Calculated properties

Li2ZnSnSe4 (space group Pc); PBEsol; formation energy per atom: -0.78 eV/atom
Cs2W3O9(TeO3) (space group P63); B3LYP; formation energy per atom: -2.16 eV/atom
monoclinic CaTe₂O₅ (space group P2₁/c); r2SCAN+D3; formation energy per atom: -1.79 eV/atom
beryllonite (sodium beryllium phosphate); r2SCAN+D4; formation energy per atom: -2.71 eV/atom
orthorhombic NaB₁₅ (space group Imma); revTPSS; formation energy per atom: -0.05 eV/atom
orthorhombic perovskite thulium orthoferrite; PBE; formation energy per atom: -2.45 eV/atom
CsCl-type MgY; r2SCAN; formation energy per atom: -0.11 eV/atom [measured: formation enthalpy = -25.3 kJ/mol (by calorimetry)]
rhombohedral triniobium octabromide (Nb₃Br₈) (space group R3̄m); PBE; formation energy per atom: -0.95 eV/atom
MgZn2-type Fe₂Sc; vdW-DF3-opt2; formation energy per atom: -0.29 eV/atom
rock-salt lanthanum mononitride; PET-OMATPES (a learned potential that was trained on r2SCAN), at its own relaxed structure and not DFT's; formation energy per atom: -1.54 eV/atom [measured: formation enthalpy = -72 kcal/mol (NaCl type)]
cubic platinum diarsenide (PtAs₂) (space group Pa3̄); optB86b-vdW; formation energy per atom: -0.51 eV/atom [measured: formation enthalpy = -175.7 kJ/mol (powder, 298 K, torsion effusion decomposition pressures)]
hexagonal Na3Sb (space group P63/mmc); r2SCAN, corrected for spin-orbit coupling; formation energy per atom: -0.58 eV/atom [measured: formation enthalpy = -212.5 kJ/mol (solution calorimetry in 1 M HCl)]
tetragonal triuranium silicide (U₃Si) (space group I4/mcm); OFR2; formation energy per atom: -0.22 eV/atom [measured: formation enthalpy = -105 kJ/mol (at 298 K, by calorimetry)]
GdAgGe (space group P-62m); revPBE; formation energy per atom: -0.63 eV/atom
cubic dimagnesium silicide (Mg₂Si) (space group Fm3̄m); vdW-DF3-opt2; formation energy per atom: -0.17 eV/atom [measured: formation enthalpy = -67 kJ/mol]
FeB-type manganese monoboride (space group Pnma); vdW-DF-cx; formation energy per atom: -0.53 eV/atom [measured: formation enthalpy = -0.3903 eV/atom (298 K)]